Calculated properties

Within PBE0, CdZn2S3 in P3m1 is found to have a calculated minimum vertical band gap of 3.123 eV.

Within HSE06@PBE, GeCO₄ in Cc (on the lattice of SnCO4) is found to have a calculated minimum vertical band gap of 4.868 eV.

tetragonal perovskite TiPbO₃ (+2% biaxial strain in the (001) plane, other dimensions held) was studied in GW (G₀W₀@LDA), where its calculated minimum vertical band gap equals 4.581 eV.

AlGa₄BN₆ in Cm was studied in HSE06@PBE, where its calculated minimum vertical band gap equals 3.826 eV.

Within HSE06@PBE, ZnS in P3m1 is found to have a calculated minimum vertical band gap of 3.158 eV. Measurements on ZnS (zincblende, F-43m) find a band gap of 3.68 eV (300 K).

GaCd₂AgS₄ in Pmn2₁ was studied in HSE06@PBE, where its calculated minimum vertical band gap equals 2.156 eV. Experimentally, it has a band gap of 2.15 eV (300 K).

AuNaTe in P6₃/mmc (+0.5% uniaxial strain along [0001]) was studied in B3LYP, where its calculated minimum vertical band gap equals 0.577 eV.

Li2PdH4 in I4/mmm was studied in GW (G₀W₀@PBE), where its calculated minimum vertical band gap equals 3.387 eV.